tetragonal Ga3CuBa (space group I4mm) / DFT-r2SCAN / formation energy -0.39 eV per atom
trigonal AlGa3As2N2 (space group P3m1) / DFT-r2SCAN / formation energy -0.22 eV per atom
tetragonal Ni2Au2AsP (space group P4mm) / DFT-HSE06 (remark: doubtful: it includes the strain energy of another functional's geometry) / formation energy -0.02 eV per atom
alpha-ZrSi (space group Pnma) / DFT-r2SCAN / formation energy -0.98 eV per atom [measured: formation enthalpy -37 kcal/mol (FeB type, 298 K)]
orthorhombic TiWNb2Si4 (space group Pmm2) / MACE-MPA-0 (machine-learned potential) (remark: doubtful: it relaxed to a cell whose proportions differ from the given one's by over 8%) / formation energy -0.30 eV per atom
cubic FeZr3O (space group Pm-3m) / BLYP (remark: not the ground state; doubtful: it includes the strain energy of another functional's geometry) / formation energy -0.98 eV per atom
D022 Pt3V / DFT-PBEsol / formation energy -0.47 eV per atom [measured: formation enthalpy -110 kJ/mol (direct synthesis calorimetry at 1473 K)]
cubic Zr3ScO (space group Pm-3m) / DFT-PBEsol / formation energy -1.16 eV per atom
trigonal NiSbTe (space group P3m1) / rVV10 / formation energy -0.15 eV per atom
tetragonal AlTlLi2Se4 (space group I-4) / PET-OMAD-S (machine-learned potential) / formation energy -0.82 eV per atom
rhombohedral Ga4InAs5 (space group R3m) / rev-vdW-DF2 (remark: doubtful: it includes the strain energy of another functional's geometry) / formation energy -0.25 eV per atom
monoclinic LiHF (space group C2/m) / PET-MAD-S 1.6 (machine-learned potential) / formation energy -2.05 eV per atom
Zn3AsI3 (space group Pm) / PET-OMAD-S (machine-learned potential) / formation energy -0.51 eV per atom
rhombohedral Hf2CGe (space group R3m) / DFT-PBEsol / formation energy -0.86 eV per atom
monoclinic CaSrO4 (space group C2) / rSCAN (remark: doubtful: it includes the strain energy of another functional's geometry) / formation energy -2.16 eV per atom
rhombohedral YRbSeTe (space group R3m) / MS2 / formation energy -1.68 eV per atom
tetragonal CdAu2SiS4 (space group I-42m) / DFT-PBEsol / formation energy -0.32 eV per atom
monoclinic SnCoNa2O4 (space group P2/m) / SOGGA (remark: doubtful: it includes the strain energy of another functional's geometry) / formation energy -1.45 eV per atom
tetragonal PdPtFe2 (space group P4/mmm) / SevenNet-0 (machine-learned potential) / formation energy -0.17 eV per atom
triclinic GaK3CsI5 (space group P1) / SG4 (remark: doubtful: it includes the strain energy of another functional's geometry) / formation energy -1.27 eV per atom
cubic Ca2FeH6 (dicalcium iron hexahydride) (space group Fm-3m) / DFT (LDA) / formation energy -0.75 eV per atom
triclinic CdMg5S2Se2Te2 (space group P1) / DFT (LDA) / formation energy -1.07 eV per atom
trigonal Rh2MgSrGe2 (space group P-3m1) / DFT-HSE06 / formation energy -0.79 eV per atom
orthorhombic NbZrN2 (space group Pmma) / DFT-HSE06 (remark: doubtful: it includes the strain energy of another functional's geometry) / formation energy -1.47 eV per atom